Simulation summary

With PET-OMAD-S (machine-learned potential), we obtain for Ag in C2/m, monoclinic a V/N of 16.6 Å3/atom. In the lab, Ag (Fm-3m) shows a volume of 17.05 Å³/atom (293 K, diffraction).
With optB88-vdW, we obtain for a sheet of BiSbSTe2 (two layers, parallel, Te over Te) (remark: doubtful) a valence band maximum below the vacuum level of 5.16 eV.
Calculations on LiAg3 in I4/mmm, tetragonal with r2SCAN yield a DOS near EF (about ±0.4 eV) of 0.273 states/eV per atom.
Calculations on Hf3Ta3Ti2 in Pmmm, orthorhombic (1:1 superlattice) with PBE yield a mean Hf–neighbor distance (8 nearest neighbors) of 2.950 Å.
With EAM (force field), we obtain for Ti2NiCu in P4/nmm, tetragonal a single-crystal elastic constant C44 of 77.64 GPa, a frequency of the highest optical mode at Γ in the computed cell of 288.2 cm⁻¹, a polycrystalline Poisson's ratio ν (Hill average) of 0.354, a polycrystalline P-wave velocity of 5.110 km/s, a polycrystalline shear wave velocity of 2.428 km/s and an elastic Debye temperature θD of 333.2 K.
Calculations on a two-dimensional crystal of Bi2Se2Te (parallel bilayer, Se-on-Bi stacking) with HSE06@PBE yield a valence band maximum below the vacuum level of 5.81 eV.
With r2SCAN, we obtain for a two-dimensional crystal of GeBi2Te4 (bilayer, one layer rotated by 180°, Te directly above Bi) (remark: doubtful) a valence band maximum below the vacuum level of 4.23 eV.
Calculations on Mn2NiCuBiSb in Pmm2 (1 + 1 superlattice) with SCAN (remark: doubtful: it includes the strain energy of another functional's geometry) yield an enthalpy of formation of -0.15 eV/atom.